| formula | space group | functional | remark | result | measured |
|---|---|---|---|---|---|
| B6N5Sb | Cm | PBE | - | calculated density 4.336 g/cm^3; average nearest-neighbor distance 1.619 Å; a 9.721 Å; b lattice parameter 2.639 Å; cell length c 8.146 Å; lattice angle β of the conventional cell 109.8 deg | - |
| rhombohedral C2 Mo1 N3 Ti4 | R3m | r²SCAN | - | calculated density 5.951 g/cm^3; average nearest-neighbor distance 2.120 Å; a 3.025 Å; cell length c 37.35 Å; average nearest-neighbor distance at the 6-coordinate Mo site 2.192 Å | - |
| monoclinic C1 K1 O2 | C2/m | r²SCAN | - | calculated density 2.292 g/cm^3; average nearest-neighbor distance 1.630 Å; a 10.06 Å; b lattice parameter 5.595 Å; cell length c 4.278 Å; lattice angle β of the conventional cell 90.04 deg | - |
| cubic RbPbBr$_{3}$ | - | PBEsol | - | calculated density 4.369 g/cm^3; average nearest-neighbor distance 3.179 Å; a 5.871 Å; average nearest-neighbor distance at the 12-coordinate Rb site 4.151 Å | - |
| monoclinic Au2 Cu1 Sn1 | P2$_{1}$/m | PBEsol | - | calculated density 13.81 g/cm^3; average nearest-neighbor distance 2.708 Å; a 5.275 Å; b lattice parameter 4.495 Å; cell length c 5.867 Å; lattice angle β of the conventional cell 95.15 deg | - |
| rhombohedral Bi8 Te9 | R-3m | PBE+D3(BJ) | - | calculated density 8.216 g/cm^3; average nearest-neighbor distance 3.100 Å; a 4.408 Å; cell length c 101.6 Å; average Bi-site bond length (first coordination sphere) 3.141 Å | a = 4.425 Å (powder XRD) |
| monoclinic ordered CoNiGe$_{0.5}$Si$_{1.5}$ | Pm | PBEsol | - | calculated density 6.822 g/cm^3; average nearest-neighbor distance 2.267 Å; a 5.224 Å; b lattice parameter 3.152 Å; cell length c 5.796 Å; lattice angle β of the conventional cell 90.30 deg | - |
| rhombohedral Hf1 N8 Si5 | R-3m | PBEsol | - | calculated density 5.575 g/cm^3; average nearest-neighbor distance 1.843 Å; a 5.634 Å; cell length c 14.01 Å; average nearest-neighbor distance at the 6-coordinate Hf site 2.078 Å | - |
| orthorhombic Co1 Cu1 Pt1 Ti1 | Pmmm | PBEsol | - | calculated density 11.98 g/cm^3; average nearest-neighbor distance 2.553 Å; a 3.512 Å; b lattice parameter 3.708 Å; cell length c 3.890 Å; average nearest-neighbor distance at the 12-coordinate Cu site 2.620 Å | - |
| orthorhombic O8 Ru1 Ta1 Ti2 | Pmmm | r²SCAN | - | calculated density 6.417 g/cm^3; average nearest-neighbor distance 1.966 Å; a 3.014 Å; b lattice parameter 6.557 Å; cell length c 6.623 Å; average nearest-neighbor distance at the 6-coordinate Ru site 2.038 Å | - |
| tetragonal Ba3 Hf2 O9 Zr1 | P4/mmm | PBEsol | - | calculated density 7.684 g/cm^3; average nearest-neighbor distance 2.252 Å; a 4.166 Å; cell length c 12.50 Å; average nearest-neighbor distance at the 6-coordinate Hf site 2.080 Å | - |
| rhombohedral Cl3 Mn1 | R-3 | rev-vdW-DF2 | - | calculated density 2.987 g/cm^3; average nearest-neighbor distance 2.372 Å; a 6.055 Å; cell length c 16.95 Å; average nearest-neighbor distance at the 6-coordinate Mn site 2.372 Å | - |
| rhombohedral Sb3 Sc1 Se1 Te2 | R3m | PBE+D3(BJ) | - | calculated density 6.329 g/cm^3; average nearest-neighbor distance 2.914 Å; a 4.163 Å; cell length c 39.04 Å; average Sb-site bond length (first coordination sphere) 3.341 Å | - |
| orthorhombic Fe1 Hf2 K1 O6 | Amm2 | r²SCAN | not the ground state | calculated density 6.597 g/cm^3; average nearest-neighbor distance 2.065 Å; a 8.109 Å; b lattice parameter 5.661 Å; cell length c 6.009 Å; average Fe-site bond length (first coordination sphere) 1.846 Å | - |
| monoclinic Au2 Bi1 S3 | P2$_{1}$/c | PBEsol | - | calculated density 8.351 g/cm^3; average nearest-neighbor distance 2.361 Å; a 6.903 Å; b lattice parameter 6.778 Å; cell length c 13.71 Å; lattice angle β of the conventional cell 120.0 deg | - |
| YSc2Ga2N5 | R-3m | PBEsol | - | calculated density 5.837 g/cm^3; average nearest-neighbor distance 2.208 Å; a 3.184 Å; cell length c 37.75 Å; average nearest-neighbor distance at the 6-coordinate Ga site 2.179 Å | - |